First-principles data

orthorhombic lanthanum nickel gallium arsenide La2Ni2GaAs in No. 44, (001) biaxial strain, ε = +1%
functional: DFT (PBEsol)
mean atomic volume: 20.5 Å³/atom

γ-Sn3N4
functional: PET-OMat-S (machine-learned potential)
mean atomic volume: 13.6 Å³/atom

orthorhombic nickel cobalt silicide NiCo3Si8 in No. 65
functional: GFN1-xTB (tight binding)
mean atomic volume: 13.9 Å³/atom

moissanite-6H (SiC), (0001) biaxial strain, ε = +3%
functional: MEAM (force field)
mean atomic volume: 10.9 Å³/atom
measured: unstrained SiC (6-layer polytype, P63mc): volume 10.36 Å³/atom (diffraction)

tetragonal lead hafnium titanium oxide Pb2HfTiO6 in No. 87, (001) biaxial strain, ε = -1.5%
functional: PET-OMat-S (machine-learned potential)
mean atomic volume: 13.1 Å³/atom

tetragonal Ge2ZrTiO6 in No. 107
functional: WC
mean atomic volume: 13.2 Å³/atom

zinc-blende InAs in No. 216, (111) biaxial strain, ε = +2.4%
functional: DFT (PBE)
mean atomic volume: 30.4 Å³/atom
measured: unstrained InAs (F-43m): volume 27.79 Å³/atom (diffraction)

ferroelectric orthorhombic HfO2, (001) biaxial strain, ε = +1.2%
functional: DFT (PBEsol)
mean atomic volume: 11.1 Å³/atom
measured: unstrained HfO2 (P21/c): volume 11.53 Å³/atom (diffraction)